Calculated properties

Within rev-vdW-DF2, InGa₄AlSb₆ (space group P3m1, #156) is found to have an E_f of -0.11 eV/atom. CsVTe₃ (space group C222₁, #20) was studied in DFT-HSE06, where its electronic DOS in a window of about ±0.2 eV centered on the Fermi energy equals 0.174 states/eV per atom. In2Ga2AsSbP2 (space group Pm) (at 0.5 GPa) was studied in DFT-PBEsol (remark: without LO-TO splitting), where its highest Γ-point phonon frequency equals 357 cm^-1. Within DFT-HSE06, CdSc₂Ag (space group P4/mmm, #123) is found to have a V/N of 21.1 Å^3/atom. Within DFT-PBEsol, V₂CrW₃Pt₆ (space group C2/m, #12) (remark: not the ground state) is found to have a mean V–neighbor distance (12 nearest neighbors) of 2.734 angstrom and a mean Cr–neighbor distance (12 nearest neighbors) of 2.731 angstrom. Within DFT-r2SCAN, NbP (space group Pnma, #62) (on the lattice of WP) is found to have an electronic DOS in a window of about ±0.2 eV centered on the Fermi energy of 0.333 states/eV per atom. Within PET-OMat-S (machine-learned potential), WV₂TaC₄ (space group R3m, #160) is found to have an E_f of -0.32 eV/atom. Within DFT-r2SCAN, CaLaLuZn (space group I4/mmm, #139) is found to have a V/N of 31.0 Å^3/atom. Within PET-MAD-S 1.6 (machine-learned potential), Ca₄Cl₅F₃ (space group Pm, #6) (remark: doubtful: the cell and its end members may not have kept one structure) is found to have a CaF₂–CaCl₂ mixing energy (Pnma endmembers as reference) of 35.33 meV atom⁻¹. L12 Ni3Fe (space group Pm-3m) was studied in DFT (LDA), where its magnetic moment equals 1.14 μB/atom. When Ni3Fe (Pm-3m) is measured, the saturation moment per atom is 1.183 μB (magnetic induction). KLiMgSe₂ (space group I4̄m2, #119) was studied in QSGW, where its calculated min. direct gap equals 4.844 eV. Within DFT (LDA), Mg3BN3 (space group P63/m) is found to have a V/N of 9.8 Å^3/atom. Experimentally, Mg3BN3 (P63/mmc) has a volume of 12.46 Å³/atom (diffraction). W2Ta2S7Se (space group P3m1) was studied in rVV10, where its V/N equals 19.7 Å^3/atom. RbAuSeO₂ (space group C2/c, #15) was studied in DFT-r2SCAN (remark: without LO-TO splitting), where its highest Γ-point phonon frequency equals 657 cm^-1. HfRuRhGa (space group F4̄3m, #216) (+4.5% biaxial strain in the (001) plane) was studied in SCAN, where its electronic DOS in a window of about ±0.2 eV centered on the Fermi energy equals 0.145 states/eV per atom, its strain energy per atom equals 72.29 meV atom⁻¹ and its average of the two in-plane principal stresses (tension taken as positive) equals 16.40 GPa. ZrTiPt₂Cu₂In₂ (space group P4̄m2, #115) was studied in DFT-r2SCAN, where its volumetric mass density equals 11.12 g/cm³, its mean distance to the closest neighbouring atom equals 2.741 angstrom, its unit-cell edge length a equals 4.522 angstrom, its c-axis lattice parameter equals 6.471 angstrom and its mean Pt-site bond distance (CN = 14) equals 2.965 angstrom. TaMnIrNi (space group Pmmm) (on the lattice of VMnIrNi) was studied in DFT (LDA), where its calculated band gap equals 0.00 eV. Within DFT-r2SCAN, wurtzite GaN (space group P6₃mc, #186) (+3% biaxial strain in the (10-10) plane) is found to have a static dielectric constant ε0 of 10.7. As measured, unstrained GaN (wurtzite, P63mc) has a static permittivity of 9. Within DFT-PBEsol, CsSrH₂F (space group P4/mmm, #123) (+2% biaxial strain in the (001) plane) is found to have a lowest optical-branch frequency at the BZ center (negative for an imaginary mode) of 12.87 cm^-1, an average high-frequency dielectric constant of 2.992, a n∞ (orientational average) of 1.730 and a birefringence n∥ − n⊥ relative to the optic axis of -0.023. Within DFT-r2SCAN, MgGaP (space group P4/nmm) is found to have an electronic DOS in a window of about ±0.4 eV centered on the Fermi energy of 0.310 states/eV per atom and a highest phonon frequency at q = 0 for the cell used in the calculation of 363.4 cm^-1. Within DFT-PBEsol, Ca₂GaGe (space group Amm2, #38) is found to have an incompressibility of 47 GPa. Within DFT-r2SCAN, LaAuSi₂ (space group R3̄m, #166) (on the lattice of LaRhSi2) is found to have a ρ0 × λ (∥ c) of 89.34 10⁻¹⁶ Ω m². Within WC, V₄CoAg (space group P4/mmm, #123) (on the lattice of Ti4CoAg) is found to have an electronic DOS in a window of about ±0.2 eV centered on the Fermi energy of 1.521 states/eV per atom, a spin polarization near the Fermi level of 41.94 % and a largest on-site spin moment of 1.172 μ_B. GaScIn₂N₄ (space group Cm, #8) (+2% biaxial strain in the (100) plane, other dimensions held) was studied in DFT-r2SCAN, where its calculated min. direct gap equals 1.613 eV.